DFT results

Calculations on WSiGe [P3212] (uniaxially strained by -0.75% along [0001]) with MACE-MPA-0 (machine-learned potential) yield a volume of 14 Å³/atom.

Calculations on TaTiNb2Cu4 [P4mm] (at 4 GPa) with vdW-DF2 yield a volume of 16 Å³/atom.

Calculations on YGaSc2Al2N6 [C2] (pressurized to 6 GPa) with DFT (PBE) yield a volume of 11 Å³/atom.

With PBE+D3(BJ), we obtain for WMoS4 [Cm] ((100) biaxial strain, ε = -1.2%) a volume of 17 Å³/atom.

Calculations on anatase-type ZrO2 [I41/amd] (uniaxially strained by -0.5% along [001]) with DFT (PBEsol) yield a volume of 14 Å³/atom. Measurements on unstrained ZrO2 (P21/c) find a volume of 11.74 Å³/atom (diffraction).

Calculations on AlB2N3 [P-6m2] with PBE+D3(BJ) yield a volume of 11 Å³/atom.

With SevenNet-l3i5 (machine-learned potential), we obtain for Sr2RuSnO6 [C2/m] (uniaxially strained by -0.5% along [100]) a volume of 13 Å³/atom.

With MACE-MPA-0 (machine-learned potential), we obtain for Ga3AlN2Sb2 [Cmm2] (remark: doubtful: it relaxed to a cell whose proportions differ from the given one's by over 8%) a volume of 19 Å³/atom.